Computed values

compound & system & method & volume [Å^3/atom] & experiment \\
\hline
hcp aluminum & [0001] axis strained uniaxially by -0.8% & EAM (force field) & 17.0 & unstrained Al (Fm-3m): volume 16.41 Å³/atom (diffraction) \\